Computed values

Compound	Space group	lab value	Functional	Remark	Result
Cs₂MgGe₃Se₈	#19	a = 7.663, b = 12.724, c = 17.772 Å (293 K, diffraction, on the paper's own axes)	revPBE	it relaxed far from the starting structure	lattice constant a 7.963 Å; lattice constant b 14.967 Å; lattice constant c 18.371 Å
Ca3Fe2Si3O12	Ia-3d	formation enthalpy = -5763.3 kJ/mol (andradite, 298 K, calorimetry and phase equilibria)	PBE	-	energy of formation -2.5 eV per atom
L12 LaPd3	Pm-3m	a = 4.233 Å (ordered Cu3Au type)	B3LYP	-	lattice constant a 4.291 Å
rutile MgF2	P42/mnm	highest zone-centre phonon = 511.2 cm⁻¹ (rutile, single crystal, 300 K, Raman spectroscopy)	BLYP	without LO-TO splitting	top optical phonon 484 cm⁻¹
Mn₂ZnAs₂	#164	volume = 19.13 Å³/atom (diffraction)	r2SCAN	-	volume 20 Å³ per atom
FeB-type TiSi	-	formation enthalpy = -164.6 kJ/mol, or -0.853 eV/atom (298 K)	optB88-vdW	-	energy of formation -0.7 eV per atom
Cr₅Ge₃	#140	-	BLYP	-	volume 14 Å³ per atom
C15 Laves phase CeIr₂	-	-	rVV10	-	volume 19 Å³ per atom
LiNbO3-type LiTaO₃	-	formation enthalpy = -1416 kJ/mol (rhombohedral, powder, 298 K, oxide melt solution calorimetry with thermochemical cycle)	BEEF-vdW	-	energy of formation -2.7 eV per atom
HgCl₂	#62	formation enthalpy = -230.1 kJ/mol (orthorhombic, 298 K)	LDA	-	energy of formation -0.8 eV per atom
Mg2Si	Fm-3m	C44 = 46.4 GPa (single crystal, 298 K, adiabatic)	B3LYP	-	elastic constant C33 124 GPa; elastic constant C44 47.4 GPa; elastic constant C66 47.4 GPa
KEuGeS4	P21	-	HSEsol	the highest of several in any direction	LO phonon at Γ 450 cm⁻¹
TlCl	Pm-3m	zone-centre TO phonon = 63 cm⁻¹ (infrared reflectivity oscillator fit)	rev-vdW-DF2	without LO-TO splitting	top optical phonon 56 cm⁻¹
Ruddlesden–Popper Sr₃Ti₂O₇	#139	-	r2SCAN	-	energy of formation -3.4 eV per atom
forsterite (Mg₂SiO₄)	-	bulk modulus = 129.5 GPa (forsterite (olivine), single crystal, 298 K, adiabatic)	MS2	-	bulk modulus 132 GPa
rocksalt MnS	-	ordered moment = 4.54 μB (for Mn, at 4.2 K, by neutron diffraction)	LDA	-	spin moment of Mn 3.20 μB